First-principles data

1. Cs₃GaP₂ in No. 14, Hg_Ga (site 1 of 2), 1 of 8 replaced: revTPSS theoretical widest gap near the Fermi level 0.877 eV, theoretical gap between filled and empty levels 0.000 eV
2. BaGe₂NiRu in No. 119, (100) surface, 8.1 Å thick layer: DFT (PBEsol) surface energy 1.14 J/m²
3. Cu₂In₂Sn in No. 15, (001) surface, 5.7 Å thick layer: DFT (r2SCAN) surface energy 0.59 J/m²
4. Au₂Pd₃Sr in No. 191, Srᵢ⁰, 36-atom simulation cell: DFT (r2SCAN) density of states within about 0.4 eV of the Fermi level 0.440 states/eV per atom
5. Au₂Cu₃Pd₃ in No. 47, Mn_Pd (site 2 of 3), 1 of 12 replaced: DFT (r2SCAN) density of states within about 0.4 eV of the Fermi level 0.396 states/eV per atom, spin polarisation near the Fermi level -3.82 %, net spin moment of the cell 4.849 μB, largest spin moment on one atom 4.293 μB
6. Pd₃Ru₃Ta₂ in No. 47, Ni_Pd (next to 2 Pd, 6 Ru and 4 Ta), 1 of 12 replaced: DFT (r2SCAN) density of states within about 0.4 eV of the Fermi level 0.686 states/eV per atom
7. CLaO in No. 12: DFT (r2SCAN) formation energy -2.21 eV per atom [experiment: formation enthalpy -1339 kJ/mol for La2O2C2, or -2.313 eV/atom (CO equilibrium pressure over La2O3 + C)]
8. Ag₂AlBaSe₄ in No. 23: PET-MAD-S 1.6 (machine-learned potential) (remark: doubtful) lowest optical phonon at the zone centre (negative if imaginary) 24.39 cm⁻¹